4H-carborundum, (11-20) plane strained biaxially by +2%, remaining dimensions unchanged by DFT (PBEsol) => static dielectric constant 10.8; vs experiment: unstrained SiC (4H, P63mc): static permittivity 9.7 (300 K)
rhombohedral GaAl4PAs4 (space group R3m) by DFT (PBE) (remark: doubtful) => static dielectric constant 12.1
cubic SrF2 (space group Fm-3m), -1.2% biaxial strain in the (110) plane by DFT (PBEsol) => static dielectric constant 6.9; vs experiment: SrF2 (Fm-3m): static permittivity 6.46 (at 300 K, by the method of substitution, on single crystals)
rhombohedral GaAl4P4As (space group R3m), pressurized to 4 GPa by DFT (PBEsol) => static dielectric constant 10.8